First-principles data

We ran B3LYP on Si₂₈C₃As (I-43m) and found that its atomic volume is 18.4 Å³ per atom.
We ran HSE06, as a correction to r2SCAN+rVV10 on the (11-2) surface of Ho5V2O12 (C2/m) (remark: about 0.3 eV less on a face of like energy; the crystal distorts in a learned potential; 4f levels left out) and found that its IP_HSE06 is 6.25 eV and its electron affinity χ calculated with HSE06 is 4.66 eV.
We ran HSE06+D3 on As2Te2Se (R-3m) and found that its calculated minimum direct band gap is 0.70 eV, its calculated E_gap with SO coupling is 0.38 eV, its crystallographic density Dx is 6.52 g/cm^3 and its energy relative to competing phases is -7 meV atom⁻¹. In the lab, As2Te2Se (amorphous) shows an optical gap of 1.2 eV (absorption gap extrapolated to 0 K).
We ran LDA on zirconium niobium carbide (ZrNb₃C) (Pnma) and found that its calculated Eg is 0.00 eV.
When the (211) facet of ordered InSb₀.₅P₀.₅ (I-42d) is calculated with r2SCAN+rVV10, the specific surface energy is 0.74 J/m².
When the (001) facet of Zr-Sn compound ZrSn₂ (Fddd) is calculated with r²SCAN, the work function Φ is 3.98 eV.
When ZrNi5B2 (Immm) is calculated with r²SCAN, the degree of elongation of the equilibrium particle shape is 1.01, the flatness of the Wulff construction is 1.05, the area fraction of the dominant facet family in the Wulff shape is 35 %, the weighted surface energy of the Wulff shape is 2.469 J/m², the 5 nm particle formation energy is -0.258 eV/atom and the ECS sphericity is 0.95.
We ran r²SCAN on the (11-22) surface of BaAu2 (P6/mmm) and found that its specific surface energy is 0.56 J/m².
We ran HSE06 on strontium zirconium titanium oxide (Sr₄ZrTi₃O₁₂) (Pmmm) and found that its atomic volume is 12.4 Å³ per atom.
We ran RPBE on the (121) surface of Fe4Ga (I4/m) (slab: large) and found that its adsorption energy of atomic oxygen at the GGA-RPBE level is -0.692 eV.
When indium aluminum oxide (InAlO₃) (C2/m) is calculated with r²SCAN, the total magnetic moment per atom is 0.00 μ_B/atom.
When the (11-20) facet of scandium zinc nitride (Sc₃ZnN) (R-3c) is calculated with r²SCAN, the work function Φ is 2.53 eV.
When SrSbS₂F (P4/nmm) is calculated with HSE06+D3, the calculated Eg is 0.38 eV.
We ran optB86b-vdW on Rb₂HgCl₂F₂ (I4/mmm) and found that its formation energy from the elements is -1.98 eV/atom.
When magnesium zirconium tantalum carbide (MgZr₇Ta₈C₁₆) (P-1) is calculated with r²SCAN, the K0 is 274 GPa.
We ran r²SCAN on kappa-phase Hf₉Mo₄Si and found that its total magnetic moment per atom is 0.00 μ_B/atom.
When AgPtPS2 (P21/c) is calculated with r2SCAN+rVV10 (remark: no self-trapped carrier was found), the stabilisation energy of the self-trapped hole relative to the delocalised hole is 0.00 eV.
When Sc₂Ge₂O₇ (Fd-3m) is calculated with r2SCAN, harmonic, the softest optical mode frequency at the Γ point (r2SCAN, negative for an unstable mode) is -23 cm⁻¹, the highest q = 0 phonon frequency from the analytic part of the r2SCAN dynamical matrix is 841 cm⁻¹, the minimum r2SCAN phonon frequency at cell-doubling zone-boundary points (negative if imaginary) is -22 cm⁻¹, the frequency of the most unstable phonon mode from r2SCAN (negative, or 0 if all modes are stable) is -23 cm⁻¹ and the maximum phonon wavenumber at the r2SCAN level is 871 cm⁻¹.
When BaCu7Ga6 (Ibam) is calculated with r²SCAN, the G is 66 GPa and the elastic modulus (E) is 163 GPa.
We ran r²SCAN on Zr6CN2 (P42/mnm) and found that its calculated Eg is 0.00 eV.
We ran the study of doping limits (r2SCAN, against HSE06's band edges) on CaBiTaO5 (Pbca) and found that its EC − EF at the n-type doping limit is 1.60 eV and its p-type doping limit above the VBM is 1.47 eV.
We ran HSE06 on potassium magnesium fluoride (K₄MgF₆) (R-3c) and found that its calculated minimum direct band gap is 8.47 eV.
We ran r²SCAN on BaS4O13 (C2/c) and found that its formation energy from the elements is -1.61 eV/atom.
We ran r²SCAN on Ba₄Cu₄₀P₁₆O (P1) (no spin) and found that its formation energy from the elements is -0.30 eV/atom.
We ran r²SCAN on La4ON3 (Cmmm) and found that its G is 70 GPa and its elastic modulus (E) is 180 GPa.
When NaGe2N3 (Cmc21) is calculated with r²SCAN, the formation energy from the elements is -0.34 eV/atom.
We ran HSE06 on Ba2LaSbO6 (R-3) (remark: without LO-TO splitting) and found that its maximum zone-center phonon frequency (no LO-TO splitting) is 734 cm⁻¹.
When the (11-23) facet of Sr-Ac-Al compound SrAcAl (P6₃/mmc) is calculated with r²SCAN, the specific surface energy is 0.74 J/m².
When calcium zinc selenide (CaZn₂Se₃) (Cc) is calculated with r2SCAN+rVV10, the formation energy from the elements is -1.17 eV/atom.
When orthorhombic AgTaO₃ is calculated with HSE06, the atomic volume is 12.2 Å³ per atom. Experimentally, AgTaO3 (R3c) has a volume of 12.10 Å³/atom (diffraction).
We ran r²SCAN on L10 NiPt (P4/mmm) and found that its degree of elongation of the equilibrium particle shape is 1, its flatness of the Wulff construction is 1.012, its weighted surface energy of the Wulff shape is 1.85 J/m², its 5 nm particle formation energy is 0.069 eV/atom and its ECS sphericity is 0.91.
We ran r2SCAN, against HSE06's band edges on interstitial F in rutile SnO2 (P42/mnm) and found that its EC − ED is 0.99 eV, its acceptor energy level EA measured from the top of the valence band is 1.85 eV and its deepest defect level measured from the nearest band edge is 0.99 eV.